Computed values

* Ca<sub>2</sub>MgCrO<sub>6</sub> [I4/m, no. 87]: PBEsol+DMFT theoretical band gap 0.69 eV
* ZrZn5Ga [P4/mmm]: DFT (r2SCAN) theoretical band gap 0.00 eV
* Nb<sub>5</sub>Hf [C2/m, no. 12], under uniaxial strain of -0.5% in the [100] direction: HSE12s+SOC theoretical band gap 0.00 eV
* montroydite (mercury(II) oxide), under biaxial strain of -2% in the (001) plane: evGW0@r2SCAN theoretical band gap 2.85 eV; vs measured: unstrained HgO (Pnma): band gap = 2.19 eV (powder, photoconductivity)
* HfSn<sub>3</sub>S<sub>3</sub>Se<sub>5</sub> [P3m1, no. 156]: HSEsol theoretical band gap 1.05 eV
* TaSi [P2<sub>1</sub>3, no. 198]: hybrid DFT (HSE06) theoretical band gap 0.00 eV
* ordered Cd<sub>0.75</sub>Zn<sub>0.25</sub>Se<sub>0.75</sub>Te<sub>0.25</sub> [Cm, no. 8]: MGGAC theoretical band gap 1.65 eV
* ordered GeS<sub>0.5</sub>Te<sub>1.5</sub> [Cm, no. 8]: HSE06+D3(BJ) theoretical band gap 0.30 eV